{"compound": "GaB3N2P2", "space_group": "Amm2", "system": "under 4.5 GPa", "method": "PET-OMat-S (machine-learned potential)", "volume per atom [Å³/atom]": 10.3}
{"compound": "InHg2As", "space_group": "P63/mmc", "system": "under 2 GPa", "method": "PBEsol", "remark": "doubtful", "DOS near EF (about ±0.2 eV) [states/eV per atom]": 0.253}
{"compound": "Cu2Li", "space_group": "P-3m1", "method": "PBEsol", "elastic tensor component C13 [GPa]": 33.39, "elastic tensor component C33 [GPa]": 177.0, "elastic tensor component C44 [GPa]": 23.66, "isotropic Poisson ratio (VRH)": 0.324, "longitudinal sound speed in the polycrystalline material [km/s]": 4.742, "polycrystalline shear wave velocity [km/s]": 2.421}
{"compound": "SrAl2Si2", "space_group": "P-3m1", "system": "+2% uniaxial strain along [0001]", "method": "r2SCAN", "DOS near EF (about ±0.2 eV) [states/eV per atom]": 0.075, "ΔE vs. the undeformed cell [meV per atom]": 2.838, "uniaxial stress (+ tensile, − compressive) [GPa]": 2.117}
{"compound": "ordered Mg0.5Cd0.5S", "space_group": "R3m", "system": "(10-10) in-plane biaxial strain of +3%", "method": "PBE", "volume per atom [Å³/atom]": 25.6}
{"compound": "W3V2TiN6", "space_group": "Imm2", "system": "uniaxial [001] strain of -1.5%", "method": "PBE", "DOS near EF (about ±0.4 eV) [states/eV per atom]": 0.375, "ΔE vs. the undeformed cell [meV per atom]": 4.015, "uniaxial stress (+ tensile, − compressive) [GPa]": -8.795}
{"compound": "BiZnBa2Sb", "space_group": "Ima2", "system": "(100) in-plane biaxial strain of -1.2%", "method": "PBE", "distance from Bi to its farthest first-shell neighbor [Å]": 2.876, "lattice strain perpendicular to the (100) planes [%]": 0.565}
{"compound": "Ge5Si3", "space_group": "P3m1", "system": "+1.2% biaxial strain in the (0001) plane", "method": "r2SCAN", "ΔE vs. the undeformed cell [meV per atom]": 3.654, "average in-plane stress (tensile positive) [GPa]": 2.354}
{"compound": "SnHfTe4", "space_group": "I-4", "system": "+2.4% (001) biaxial strain, out-of-plane dimension fixed", "method": "PBE", "average electron effective mass [mₑ]": 0.59}
{"compound": "GeS", "system": "sheet", "method": "PBEsol", "remark": "doubtful: it relaxed to a cell whose proportions differ from the given one's by over 8%", "electron affinity (EA) [eV]": 3.30}
{"compound": "In2O", "space_group": "Pn-3m", "method": "LDA", "DOS near EF (about ±0.2 eV) [states/eV per atom]": 0.499}
{"compound": "tetragonal MoZnSr2O6", "method": "LDA", "theoretical smallest direct gap [eV]": 2.401}
{"compound": "VRuO4", "space_group": "Cmmm", "system": "(001) in-plane biaxial strain of +1%", "method": "PBEsol", "theoretical Eg [eV]": 0.00}
{"compound": "MnO2", "space_group": "Fd-3m", "method": "LDA", "volume per atom [Å³/atom]": 10.4, "measured": "MnO2 (P42/mnm): volume 9.21 Å³/atom (diffraction)"}
{"compound": "zinc-blende AlP", "space_group": "F-43m", "system": "on the lattice of GaP", "method": "WC", "theoretical smallest direct gap [eV]": 2.980, "measured": "unstrained AlP (zincblende, F-43m): smallest direct gap 3.62 eV (298 K)"}
{"compound": "Tl3Mg2As3", "space_group": "P4mm", "method": "PBEsol", "theoretical Eg [eV]": 0.00}
{"compound": "ordered RuNiGe0.5Si1.5", "space_group": "Pm", "method": "PBEsol", "calculated density [g cm⁻³]": 7.636, "average nearest-neighbor distance [Å]": 2.354, "cell parameter a [Å]": 5.546, "unit cell dimension b [Å]": 3.004, "lattice parameter c [Å]": 6.219, "β (conventional cell) [deg]": 90.55}
{"compound": "ordered Na0.5Li2.5Sb", "space_group": "P3m1", "method": "PET-OMat-S+D3(BJ) (machine-learned potential)", "elastic tensor component C44 [GPa]": 15.27, "isotropic Poisson ratio (VRH)": 0.188, "longitudinal sound speed in the polycrystalline material [km/s]": 4.358, "polycrystalline shear wave velocity [km/s]": 2.702, "elastic Debye temperature θD [K]": 327.6}
{"compound": "ordered In0.75Ga0.25N", "space_group": "P63mc", "system": "(10-10) in-plane biaxial strain of -1%", "method": "LDA", "remark": "doubtful: the gap is so narrow that the bands may be inverted", "average electron effective mass [mₑ]": 0.04}
{"compound": "Pt2LaSi", "space_group": "R-3m", "method": "PW91", "volume per atom [Å³/atom]": 20.7}
{"compound": "ReWO6", "space_group": "P4/mmm", "method": "PET-MAD-S 1.6 (machine-learned potential)", "shear modulus (VRH average) [GPa]": 125.8, "Young's modulus E in the Hill approximation [GPa]": 321.3, "Γ-point frequency of the computational cell's topmost phonon branch [cm-1]": 1043, "isotropic Poisson ratio (VRH)": 0.277, "longitudinal sound speed in the polycrystalline material [km/s]": 7.514, "polycrystalline shear wave velocity [km/s]": 4.176}
{"compound": "Ga2TeSe", "space_group": "P63mc", "system": "-3% biaxial strain in the (0001) plane", "method": "PBE+D3(BJ)", "remark": "without LO-TO splitting", "top zone-centre optical mode [cm-1]": 300}
{"compound": "W3AlC2", "space_group": "P63/mmc", "system": "+1.5% biaxial strain in the (0001) plane", "method": "LDA", "cell parameter a [Å]": 3.064, "lattice parameter c [Å]": 18.09, "calculated density [g cm⁻³]": 13.61, "average nearest-neighbor distance [Å]": 2.217, "distance from tungsten to the closest atom in its first coordination shell [Å]": 2.085, "distance from W to its farthest first-shell neighbor [Å]": 2.174}
{"compound": "Cd4SbB3O10", "space_group": "Cm", "system": "(010) in-plane biaxial strain of -3%", "method": "PBE", "remark": "doubtful", "hole eff. mass (directional harmonic avg.) [mₑ]": 2.519, "ΔE vs. the undeformed cell [meV per atom]": 12.10}
{"compound": "Pd2Ni2Co", "space_group": "R3m", "method": "EAM (force field)", "volume per atom [Å³/atom]": 12.8}
{"compound": "Zr2GdF11", "space_group": "Ibam", "method": "PBE+U", "volume per atom [Å³/atom]": 15.3}
{"compound": "AlFeCo2", "space_group": "Fm-3m", "method": "SevenNet-0 (machine-learned potential)", "volume per atom [Å³/atom]": 11.6}
{"compound": "tetragonal BaTiO3", "space_group": "P4mm", "method": "GW (G₀W₀@PBE)", "theoretical smallest direct gap [eV]": 3.851, "measured": "smallest direct gap 3.05 eV (298 K, optical absorption)"}
{"compound": "Fe4Co5Ni", "space_group": "P4/mmm", "system": "-3% uniaxial strain along [100]", "method": "PBEsol", "DOS near EF (about ±0.2 eV) [states/eV per atom]": 0.883, "electron spin polarization in an energy window around EF [%]": -66.07, "highest spin moment of any atom [μB]": 2.672, "ΔE vs. the undeformed cell [meV per atom]": 4.556, "uniaxial stress (+ tensile, − compressive) [GPa]": -4.636}
{"compound": "TaLiO3", "space_group": "Cmcm", "method": "r2SCAN", "volume per atom [Å³/atom]": 14.0, "measured": "TaLiO3 (R3c): volume 10.57 Å³/atom (293 K, diffraction)"}
{"compound": "CoMnSi", "space_group": "Pnma", "method": "LDA (VWN)", "DOS near EF (about ±0.4 eV) [states/eV per atom]": 0.955, "electron spin polarization in an energy window around EF [%]": -0.16, "highest spin moment of any atom [μB]": 2.121, "measured": "ordered moment 2.2 μB (for Mn, roughly, in the non-collinear state)"}
{"compound": "Ni3CoSi8", "space_group": "Cmmm", "system": "uniaxial [001] strain of +3%", "method": "GFN1-xTB (tight binding)", "volume per atom [Å³/atom]": 14.6}